Within r2SCAN, spinel Li₂MgO₈Ti₃ is found to have a compression modulus of 124 GPa. Within r2SCAN, Cu16Ta9Nb6WO48 in C2 is found to have a compression modulus of 61 GPa. TmCoGa5 in P4/mmm was studied in r2SCAN, where its compression modulus equals 100 GPa. Within PBEsol, Ca₇Ga₁₆PtS₁₆Se₁₆ in P2 is found to have a compression modulus of 36 GPa. Within r2SCAN, Ge₃OSi in P3 is found to have a compression modulus of 66 GPa. MnO₅Te in P2₁/c was studied in r²SCAN+U, where its compression modulus equals 148 GPa. AsCo₇P₃ in I4/mmm was studied in r2SCAN, where its compression modulus equals 184 GPa. GeTe in Pca21 was studied in r²SCAN+D4, where its compression modulus equals 22 GPa. Experiment gives GeTe (rhombohedral, R3m) a bulk modulus of 38.7 GPa (ceramic, 300 K, derived from ultrasonic sound velocities). Within r2SCAN, Ni₂Si₂Ti in I4/mmm is found to have a compression modulus of 180 GPa. Within r²SCAN+rVV10, AlCuHgTe₄Zn in Pc is found to have a compression modulus of 52 GPa. Within r²SCAN+rVV10, O₆Pa₂Pb in P3̄1m is found to have a compression modulus of 91 GPa. B₂Nb₃SiW₂ in Fmm2 was studied in r2SCAN, where its compression modulus equals 265 GPa. Within r2SCAN, face-centered cubic elemental rhodium is found to have a compression modulus of 282 GPa. When it is measured, the bulk modulus is 276 GPa (fcc, 298 K, annealed). InLiMg₃Se₄Te in P1 was studied in r²SCAN+rVV10, where its compression modulus equals 40 GPa. Within r²SCAN+D4, 1T-titanium(IV) selenide in P3̄m1 is found to have a compression modulus of 33 GPa. LiTcO₄ (lithium pertechnetate) in Cmcm was studied in r2SCAN, where its compression modulus equals 29 GPa.